Simulation summary

Li2GeF6 (P42/mnm) was studied in r2SCAN, where its r2SCAN electronic dielectric constant equals 2.06.
Within r2SCAN, double perovskite Ba2CdO6Te is found to have a r2SCAN electronic dielectric constant of 4.10.
Within r2SCAN, B4CaHgO8 (P-1, #2) is found to have a r2SCAN electronic dielectric constant of 2.84.
Within r2SCAN, LiS2Sb (Fdd2, #43) is found to have a r2SCAN electronic dielectric constant of 14.37.
Within r2SCAN, BaCd2P2 (P-3m1) is found to have a r2SCAN electronic dielectric constant of 10.13.
Within r2SCAN, SrNb2Se4 (Pmn21) is found to have a r2SCAN electronic dielectric constant of 12.02.
As measured, O3PbTi (P4mm) has an electronic permittivity of 6.25. tetragonal O3PbTi (P4mm, #99) was studied in r2SCAN, where its r2SCAN electronic dielectric constant equals 5.64.
Within r2SCAN, BaSe3 (P-42_1m, #113) is found to have a r2SCAN electronic dielectric constant of 7.26.
α-AgGaO2 was studied in r2SCAN, where its r2SCAN electronic dielectric constant equals 5.54.
Within r2SCAN, AsH2K (P2_1/m, #11) is found to have a r2SCAN electronic dielectric constant of 3.39.
As measured, InSe (layered, R3m) has an electronic permittivity of 7 (along c, reflectivity). monoclinic InSe (C2/m, #12) was studied in r2SCAN, where its r2SCAN electronic dielectric constant equals 9.92.
Within r2SCAN, I2Na5S4Sb (Amm2, #38) is found to have a r2SCAN electronic dielectric constant of 3.48.
B2O6Sr3 (R-3c, #167) was studied in r2SCAN, where its r2SCAN electronic dielectric constant equals 2.96.
Within r2SCAN, As2O6Ru (P-31m, #162) is found to have a r2SCAN electronic dielectric constant of 6.62.
Within r2SCAN, ScOI (P4/nmm) is found to have a r2SCAN electronic dielectric constant of 5.36.
Within r2SCAN, LiScO2 (I41/amd) is found to have a r2SCAN electronic dielectric constant of 3.94.
AsBa2I (R-3m, #166) was studied in r2SCAN, where its r2SCAN electronic dielectric constant equals 5.51.
Within r2SCAN, BaScInBr6 (P21) is found to have a r2SCAN electronic dielectric constant of 4.01.
AlGaIn2P4 (Pc, #7) was studied in r2SCAN, where its r2SCAN electronic dielectric constant equals 8.83.
Within r2SCAN, Ba4BeO3Te2 (P6_3/mmc, #194) is found to have a r2SCAN electronic dielectric constant of 4.38.
Within r2SCAN, Cl3CsIn (Fm-3m, #225) is found to have a r2SCAN electronic dielectric constant of 3.88.
Al2Li2S6Si (Fdd2, #43) was studied in r2SCAN, where its r2SCAN electronic dielectric constant equals 4.12.
Br2FrH (C2/m, #12) was studied in r2SCAN, where its r2SCAN electronic dielectric constant equals 2.87.
AgGaTe3Zn (C222_1, #20) was studied in r2SCAN, where its r2SCAN electronic dielectric constant equals 9.26.
RbTlC4O4 (Cm) was studied in r2SCAN, where its r2SCAN electronic dielectric constant equals 3.19.
MgGa2Si2O8 (Cmce) was studied in r2SCAN, where its r2SCAN electronic dielectric constant equals 3.23.
Within r2SCAN, Mg2N3Ta (C2/m, #12) is found to have a r2SCAN electronic dielectric constant of 7.31.
Within r2SCAN, Lu2O2Se (P-3m1) is found to have a r2SCAN electronic dielectric constant of 5.24.
Within r2SCAN, BLaN2 (Cmc2_1, #36) is found to have a r2SCAN electronic dielectric constant of 6.19.
Br4CaLu2Te2 (C2/m, #12) was studied in r2SCAN, where its r2SCAN electronic dielectric constant equals 4.40.
Ba9O24P4V2 (P-3m1, #164) was studied in r2SCAN, where its r2SCAN electronic dielectric constant equals 3.31.
Within r2SCAN, CaLiSb (F-43m, #216) is found to have a r2SCAN electronic dielectric constant of 6.33.